Calculated properties

hexagonal BaSnGe3O9 [P-6c2], biaxially strained by +2.4% in the (10-10) plane by PBE+D3 → computed min. direct gap 2.796 eV
rock-salt NbC [Fm-3m] by DFT-PBEsol → elastic constant C44 181.8 GPa, Poisson's ratio from the Hill-averaged bulk and shear moduli 0.219, polycrystalline longitudinal elastic wave velocity v_l 8.835 km/s, v_t (polycrystal) 5.299 km/s, Debye temperature from elastic constants 784.9 K [measured: C44 = 150 GPa (rock salt, single crystal), Poisson's ratio = 0.21 (fcc), Debye temperature = 761 K (calorimetric, per gram-atom basis, average or preferred value, low-temperature heat capacity)]
wurtzite AlAs [P63mc], +3% biaxial strain in the (0001) plane, other dimensions held by PBE+D3(BJ) → ΔE vs. the undeformed cell 21.57 meV/atom, ⟨σ_∥⟩ (tension positive) 4.755 GPa
tetragonal Ca2FeTaO6 [P4/mmm] by LAK (remark: doubtful: it includes the strain energy of another functional's geometry) → formation energy -2.92 eV atom⁻¹
beta-gallium selenide by PBE+D4 → computed min. direct gap 0.853 eV [measured: smallest direct gap = 1.97 eV (powder, diffuse reflectance)]
GeGa2S4 [R-3m] by DFT (LDA) → computed E_gap 0.00 eV
trigonal InAlN2 [P3m1] by SevenNet-0 (machine-learned potential) → softest optical mode frequency at q = 0 (negative if unstable) 151.3 cm^-1
InAlAsSb [R3m] by PET-OMat-S (machine-learned potential) → formation energy -0.17 eV atom⁻¹
zinc-blende aluminum phosphide, P = 3 GPa by DFT-PBEsol → a 5.409 Å, ρ_calc 2.433 g/cm³, average nearest-neighbour interatomic distance 2.342 Å, smallest first-neighbour distance of aluminum 2.342 Å, longest center-to-vertex distance in the Al coordination polyhedron 2.342 Å, change in cell volume -3.181 % [measured: AlP (F-43m) at ambient pressure: density = 2.38 g/cm³ (298 K); AlP (cubic, F-43m) at ambient pressure: a = 5.451 Å]
rhombohedral AgAuCl2 [R-3m] by PET-OMat-S (machine-learned potential) (remark: doubtful: it relaxed to a cell whose proportions differ from the given one's by over 8%) → average volume per atom 22.0 A^3/atom
TmZn [Pm-3m] by DFT-PBEsol → DOS near E_F (about ±0.2 eV) 3.757 states/eV per atom, mean Fermi speed 0.843 10⁵ m/s, near-E_F spin polarization -85.73 %, maximum local spin moment 1.309 μB
Ga3Al3As5Sb [P3m1], -2% biaxial strain in the (0001) plane by GFN1-xTB (tight binding) → softest optical mode frequency at q = 0 (negative if unstable) 20.34 cm^-1